Calculations on O6 Pb2 Ti1 (space group P-31m, trigonal) with DFT (LDA) (remark: doubtful) yield an ε(0) of 42.4. Calculations on Ta2 V3 (space group Fmmm, orthorhombic) with r2SCAN+SOC yield a ΔHf of 0.04 eV atom⁻¹. Calculations on Ag1 As1 Sr2 (space group R-3m, rhombohedral) with TM yield a ΔHf of -0.59 eV atom⁻¹. With MACE-MPA-0 (machine-learned potential), we obtain for C2 Li2 Mg1 O6 (space group R-3m, rhombohedral) (remark: without LO-TO splitting) a highest optical phonon frequency at Γ of 1413 1/cm. Calculations on As3 Cu1 Pb2 (space group Cc, monoclinic) with DFT-HSE06 yield a computed band gap Eg of 0.00 eV. When MgTe (P63mc) is measured, the volume is 32.42 Å³/atom (diffraction). Calculations on magnesium telluride (MgTe) (space group C2/m, monoclinic) with r2SCAN+D3(BJ) yield a cell volume per atom of 32.8 Å³/atom. As measured, ScCo2Sn (Fm-3m) at ambient pressure has a saturation moment per atom of 0.255 μB (at 4.2 or 5 K). Calculations on ScCo2Sn (space group Fm-3m) (at 10 GPa) with HISS yield a magnetization M of 0.76 Bohr magnetons per atom. With DFT-HSE06, we obtain for Pb1 Se1 Te3 Zn3 (space group Pmm2, orthorhombic) a me* of 0.26 mₑ.